crystal & symmetry & system & measured & functional & remark & highest optical phonon frequency at Γ [cm^-1] \\
\hline
anti-CdCl2-type Cs$_2$O & R$\bar{3}$m & ε$_{biax}$ = -2.25% in the (0001) plane, all other strains zero & - & revPBE+D3(BJ) & without LO-TO splitting & 302 \\
hexagonal close-packed Zn & - & - & highest zone-centre phonon = 152 cm⁻¹ (hcp, 80 K, Γ3+ mode) & r²SCAN & without LO-TO splitting & 147 \\
cubic Li3Bi & Fm-3m & -1.5% uniaxial strain along [111] & - & r²SCAN & without LO-TO splitting & 332 \\
MgGeN$_2$ & R3m & ε$_{biax}$ = +1.5% in the (0001) plane, all other strains zero & - & PBEsol & without LO-TO splitting & 801 \\
Ca$_2$ZnO$_2$Cl$_2$ & I4/mmm & - & - & PET-OMAD-S (machine-learned potential) & without LO-TO splitting & 599 \\
CuNiF4 & Cmmm & - & - & PET-OMat-S (machine-learned potential) & without LO-TO splitting & 482 \\
zincblende GaAs & F$\bar{4}$3m & under +1.5% shear between [110] and [001] & unstrained GaAs (F-43m): highest zone-centre phonon = 268.2 cm⁻¹ (far-infrared ellipsometry) & LDA & without LO-TO splitting & 275 \\
cubic LaAlO3 & Pm-3m & +2% biaxial strain in the (001) plane & - & optB86b-vdW & without LO-TO splitting & 714 \\
ordered In$_{0.2}$Al$_{0.8}$Sb & R3m & - & - & PET-OMAD-S (machine-learned potential) & without LO-TO splitting & 325 \\
Cu2MnTiS4 & I-42m & - & - & MACE-MPA-0 (machine-learned potential) & not the ground state; without LO-TO splitting & 371 \\
EuNiPdAl9 & P-6m2 & - & - & SevenNet-l3i5 (machine-learned potential) & without LO-TO splitting & 462 \\
ZrAl2 & Fddd & - & - & PET-OMAD-S (machine-learned potential) & without LO-TO splitting & 348 \\
BaSnZr$_2$O$_6$ & Amm2 & - & - & SevenNet-l3i5 (machine-learned potential) & without LO-TO splitting & 668 \\
Co2RuSi & Fm-3m & - & - & r²SCAN & doubtful; without LO-TO splitting & 290 \\
rutile (TiO$_2$) & - & ε$_{biax}$ = +1.5% in the (001) plane, all other strains zero & unstrained TiO2 (rutile, P42/mnm): highest zone-centre phonon = 24.78 THz (B2g mode, Raman scattering) & PBEsol & without LO-TO splitting & 759 \\
rocksalt ScN & - & - & ScN (Fm-3m): highest zone-centre phonon = 340.7 cm⁻¹ (film, spectroscopic ellipsometry) & WC & without LO-TO splitting & 306 \\